Calculated properties

1. ordered ScTe0.5S0.5 (R3m), (11-20) plane strained biaxially by -1%: HSE06 computed energy gap 0.00 eV
2. HfMnRu2 (P4/mmm): optB86b-vdW net spin moment 0.84 μB per atom
3. CaLaCu4 (Imm2): HISS D(E) averaged from about 0.2 eV below to about 0.2 eV above E_F 0.429 states/eV per atom
4. zinc-blende ZnS (F-43m), (111) plane strained biaxially by -0.5%: MS-PBEl computed energy gap 2.50 eV [expt.: unstrained ZnS (β, F-43m): band gap 3.6 eV (0 K)]
5. MgAlB4 (Immm): r²SCAN+D3(BJ) (remark: doubtful: it includes the strain energy of another functional's geometry) ΔE_f -0.17 eV per atom
6. ordered ZnS0.2Se0.8 (R3m), (11-20) plane strained biaxially by +2.4%: HSE06 computed energy gap 2.22 eV [expt.: ZnS0.2Se0.8 (P63mc): band gap 2.84 eV (nanostructure, UV-vis absorption edge)]
7. CuInSb (P21/m): HSEsol D(E) averaged from about 0.2 eV below to about 0.2 eV above E_F 0.339 states/eV per atom
8. Ba2WO5 (Pnma), under uniaxial strain of +2% in the [001] direction: PBEsol lowest ω_opt(Γ) (< 0 if imaginary) 44.91 cm⁻¹, orientationally averaged electronic relative permittivity ε_r,∞ 4.629, n_avg (long-wavelength limit, mean over directions) 2.151
9. CaLaZr2O6 (R32): PBEsol (remark: without LO-TO splitting) highest-frequency Γ mode without LO–TO splitting 687 cm⁻¹
10. L10 CoPt (P4/mmm): MACE-MPA-0 (machine-learned potential) lowest ω_opt(Γ) (< 0 if imaginary) 146.9 cm⁻¹
11. AgCd2AlS4 (I-42m): r2SCAN unit cell dimension a 5.817 angstrom, c-axis lattice parameter 11.00 angstrom, ρ 4.354 g/cc, avg. NN distance r_NN 2.370 angstrom
12. CaLa2InS (P4/mmm): WC lowest ω_opt(Γ) (< 0 if imaginary) 55.24 cm⁻¹
13. MgHgZn3Se5 (R3m), on the lattice of MgHgZn3S5: HSEsol computed energy gap 1.57 eV
14. RbK3S2 (P-4m2): LDA (remark: doubtful: it includes the strain energy of another functional's geometry) ΔE_f -1.15 eV per atom
15. orthorhombic lanthanum orthotantalate, (100) plane strained biaxially by +3%: PBEsol V/N 14.1 Å3/atom [expt.: unstrained LaTaO4 (Cmc21): volume 13.70 Å³/atom (diffraction)]
16. Ba2CdH6 (Fm-3m): PET-OMAD-S+D3(BJ) (machine-learned potential) (remark: without LO-TO splitting) highest-frequency Γ mode without LO–TO splitting 1244 cm⁻¹
17. Ti2TaNbC4 (P2/m): OFR2 D(E) averaged from about 0.2 eV below to about 0.2 eV above E_F 0.307 states/eV per atom
18. Pb2HfZrO6 (R3): LAK (remark: doubtful: it includes the strain energy of another functional's geometry) ΔE_f -2.85 eV per atom
19. VAg3 (Pm-3m): HSE06 net spin moment 0.93 μB per atom
20. ScGaAl2N4 (Cmmm): r²SCANh computed min. direct gap 3.509 eV
21. YTaN2O (Pmc21): r2SCAN V/N 12.6 Å3/atom
22. Ga3NPAs (P3m1): PET-OMat-S (machine-learned potential) lowest ω_opt(Γ) (< 0 if imaginary) 56.42 cm⁻¹
23. Ba2Ca4Sr3Mg3 (C2/m): HSE06 D(E) averaged from about 0.4 eV below to about 0.4 eV above E_F 0.891 states/eV per atom, max. Γ phonon freq. (computed cell) 172.9 cm⁻¹, ΔH_mix relative to Ba2SrMg (P4/mmm) and Ca2SrMg (P4/mmm) 6.949 meV per atom
24. ordered In0.75Al0.25Sb (Pmm2): PBEsol (remark: without LO-TO splitting) highest-frequency Γ mode without LO–TO splitting 299 cm⁻¹
25. ordered PtS0.5Se0.5 (P-4m2): PBEsol c33 296.7 GPa, c44 22.03 GPa, Poisson's ratio (Voigt–Reuss–Hill average) 0.403, polycrystalline longitudinal sound velocity 4.016 km/s, aggregate shear-wave velocity V_S 1.618 km/s, Debye temperature derived from elastic moduli 201.8 K
26. Ni2AuCd (P4/mmm), +1% uniaxial strain along [100], other dimensions held: r2SCAN lowest ω_opt(Γ) (< 0 if imaginary) 82.23 cm⁻¹
27. Ti4Pt4Ge3Si (Amm2): r2SCAN (remark: doubtful) average electron effective mass 0.59 m0
28. kesterite Ag2ZnSnTe4, (001) plane strained biaxially by +1.5%: PET-OMat-S (machine-learned potential) lowest ω_opt(Γ) (< 0 if imaginary) 30.41 cm⁻¹
29. Na5CuO2Te (P4/mmm): PBEsol static relative permittivity 7.7
30. Pb3Hg3SeTe5 (Pmm2): r2SCAN average electron effective mass 0.28 m0
31. Ta3Nb5Mo4 (I4/mmm): SevenNet-l3i5 (machine-learned potential) ΔE_f -0.11 eV per atom
32. TaPd2 (Cmcm), +0.8% biaxial strain in the (001) plane: PBEsol lowest ω_opt(Γ) (< 0 if imaginary) 44.91 cm⁻¹